[LDA] Li2SrGeS4 [I-42m]: wavenumber of the lowest-lying optical phonon at the Brillouin zone centre (negative if imaginary) = 105.7 cm^-1, one-third of the trace of the high-frequency dielectric tensor = 5.329, directionally averaged long-wavelength refractive index = 2.308
[PET-OMat-S (machine-learned potential)] rock salt stannous telluride: volume = 33 Å3/atom; vs experiment: volume 31.45 Å³/atom (diffraction)